Calculated properties

simple cubic Ge in Pm-3m, (001) surface, 8.1 Å film by DFT-LDA -> work function 4.61 eV; vs lab value: Ge (diamond, Fd-3m): work function 4.7 eV ((001) face, UPS)
SbScSe2Te in R3m, sheet, 2 layers by PBE+D3(BJ) (remark: doubtful) -> work function 3.83 eV